Simulation summary

GeSe (space group R-3m), +3.6% shear strain between [1-100] and [11-20]; vdW-DF3-opt2; theoretical E_gap 0.00 eV [experiment: unstrained GeSe (Pnma): band gap = 1.0 eV (single crystal, optical absorption)]